{"compound": "YHfC4", "space_group": "Pmmm", "system": "biaxial ε∥ = +0.5%, (001) plane", "method": "PBEsol", "largest Y–ligand distance in the first coordination shell [Å]": 2.922, "(001) out-of-plane strain [%]": -0.142}
{"compound": "FeSi-type RuSi", "space_group": "P213", "method": "PBEsol0", "remark": "doubtful: the step to a band edge, which was taken from another method's bands, may not hold here", "computed minimum direct band gap [eV]": 1.436, "experimental value": "band gap = 0.26 eV (electrical transport)"}
{"compound": "LuNbC2", "space_group": "R-3m", "system": "keeping the ScNbC2 lattice", "method": "PBEsol", "electronic density of states at the Fermi level N(EF) [states/eV per atom]": 0.153, "mean Fermi speed [10⁵ m/s]": 5.535}
{"compound": "Co2Si5", "space_group": "P4/mmm", "method": "MACE-MPA-0 (machine-learned potential)", "formation enthalpy [eV per atom]": -0.24}
{"compound": "AuO2", "space_group": "Fd-3m", "method": "PBE", "volume [Å^3/atom]": 16.7}
{"compound": "LiSbTe2", "space_group": "R-3m", "method": "r2SCAN", "computed minimum direct band gap [eV]": 0.967}
{"compound": "C11b NbSi2", "method": "PET-OMat-S (machine-learned potential)", "lowest optical phonon frequency at Γ (imaginary shown as negative) [cm-1]": 240.1}
{"compound": "α-Li2O", "system": "biaxial ε∥ = +1.2%, (110) plane", "method": "rigid-ion Morse (force field)", "elastic strain energy [meV per atom]": 1.601, "average in-plane stress (tensile positive) [GPa]": 2.566}
{"compound": "LuIn3", "space_group": "Pm-3m", "system": "biaxial ε∥ = -3.6%, (001) plane", "method": "rev-vdW-DF2", "remark": "doubtful", "mean Fermi speed [10⁵ m/s]": 6.816}
{"compound": "m-LaNbO4", "system": "biaxial ε∥ = -1.5%, (001) plane", "method": "PBE", "computed band gap [eV]": 3.62, "experimental value": "unstrained LaNbO4 (monoclinic fergusonite, C2/c): band gap = 4.35 eV (powder, UV-vis diffuse reflectance)"}
{"compound": "wolframite NiWO4", "system": "+2% uniaxial deformation along [100]", "method": "PBEsol", "remark": "not the ground state", "volume [Å^3/atom]": 10.5, "experimental value": "unstrained NiWO4 (P2/c): volume = 10.65 Å³/atom (diffraction)"}
{"compound": "wurtzite GaSb", "space_group": "P63mc", "system": "+1.12% shear strain between [1-100] and [11-20]", "method": "PBEsol", "elastic strain energy [meV per atom]": 0.316, "shearing stress [GPa]": 0.330}
{"compound": "ordered Sn0.5Si0.5C", "space_group": "P-4m2", "system": "(110) plane strained biaxially by +3%, remaining dimensions unchanged", "method": "MACE-MPA-0 (machine-learned potential)", "remark": "without LO-TO splitting", "highest-frequency Γ mode without LO–TO splitting [cm-1]": 586}
{"compound": "ordered Zn3Mo0.5W0.5N4", "space_group": "Pm", "system": "biaxial ε∥ = +1.5%, (010) plane", "method": "PBEsol", "hole effective mass (harmonic mean over directions) [m_e]": 1.427, "elastic strain energy [meV per atom]": 4.149, "average in-plane stress (tensile positive) [GPa]": 3.791}
{"compound": "wurtzite MgO", "method": "HSE03", "computed band gap [eV]": 4.84, "experimental value": "MgO (Fm-3m): band gap = 7.8 eV (direct)"}
{"compound": "PtNi3", "space_group": "Pmmm", "method": "PBEsol", "formation enthalpy [eV per atom]": -0.03}
{"compound": "Ni2P", "space_group": "Fm-3m", "method": "PBEsol", "ρ [g/cm3]": 7.061, "average distance from each atom to its closest neighbor [Å]": 2.246, "a-axis length [Å]": 5.187, "average Ni-site bond length (4 nearest neighbors) [Å]": 2.246, "experimental value": "Ni2P (P-62m): density = 7.2 g/cm³ (pycnometry)"}
{"compound": "WHfSSe3", "space_group": "P3m1", "method": "PBE+D3(BJ)", "formation enthalpy [eV per atom]": -0.90}
{"compound": "HgBi3", "space_group": "I4/mmm", "method": "PBE", "mean Fermi speed [10⁵ m/s]": 9.553}
{"compound": "HfNiZn5", "space_group": "P4/mmm", "method": "PBE", "DOS near EF (about ±0.2 eV) [states/eV per atom]": 0.426}
{"compound": "ScSbTe3", "system": "2D sheet", "method": "PBEsol", "formation enthalpy [eV per atom]": -0.63}
{"compound": "RuFe2Ni", "space_group": "P4/mmm", "system": "+3% uniaxial deformation along [001]", "method": "RPBE", "magnetic moment [Bohr magnetons per atom]": 1.42}
{"compound": "Pd3Co5Si8", "space_group": "Cm", "method": "PBE", "a-axis length [Å]": 11.93, "lattice constant b [Å]": 6.554, "c-axis length [Å]": 5.314, "ρ [g/cm3]": 6.702, "average distance from each atom to its closest neighbor [Å]": 2.300, "lattice angle β of the conventional cell [deg]": 90.66}
{"compound": "LiMgAlF6", "space_group": "P312", "method": "PBEsol", "single-crystal elastic constant C33 [GPa]": 147.4, "single-crystal elastic constant C44 [GPa]": 63.80, "Hill-averaged Poisson ratio": 0.247, "longitudinal sound speed in the polycrystalline material [km s⁻¹]": 7.146, "vt (polycrystal) [km s⁻¹]": 4.144, "Debye temperature ΘD from the average sound velocity [K]": 638.9}
{"compound": "ordered Sc0.5In0.5N", "space_group": "C2/m", "method": "PBEsol", "ε(0)": 46.8}
{"compound": "In4GaAlAs6", "space_group": "P3m1", "method": "PBEsol", "remark": "doubtful", "Hill shear modulus [GPa]": 27.43, "Young's modulus (Voigt–Reuss–Hill average) [GPa]": 71.28, "single-crystal elastic constant C11 [GPa]": 96.31, "single-crystal elastic constant C12 [GPa]": 46.05, "single-crystal elastic constant C13 [GPa]": 31.96, "single-crystal elastic constant C33 [GPa]": 121.0}
{"compound": "ScIrSi3", "space_group": "I4mm", "method": "PBE", "DOS near EF (about ±0.2 eV) [states/eV per atom]": 0.307, "Hill shear modulus [GPa]": 39.26, "Young's modulus (Voigt–Reuss–Hill average) [GPa]": 107.0, "single-crystal elastic constant C11 [GPa]": 172.2, "single-crystal elastic constant C12 [GPa]": 92.71, "single-crystal elastic constant C13 [GPa]": 105.1}
{"compound": "ordered AlSe0.75S0.25", "space_group": "P3m1", "method": "PBE+D3(BJ)", "remark": "without LO-TO splitting", "highest-frequency Γ mode without LO–TO splitting [cm-1]": 471}
{"compound": "GeSnSTe", "space_group": "Amm2", "method": "rev-vdW-DF2", "volume [Å^3/atom]": 25.9}
{"compound": "ordered Ga0.5Al0.5N", "space_group": "P3m1", "system": "+2% uniaxial deformation along [0001]", "method": "r2SCAN", "volume [Å^3/atom]": 11.1}
{"compound": "Fe", "space_group": "Fm-3m", "method": "PBEsol", "single-crystal elastic constant C12 [GPa]": 222.8, "single-crystal elastic constant C44 [GPa]": 261.6}
{"compound": "B1 HfN", "method": "r2SCAN", "bulk modulus B0 [GPa]": 284, "experimental value": "bulk modulus = 306 GPa (rock salt)"}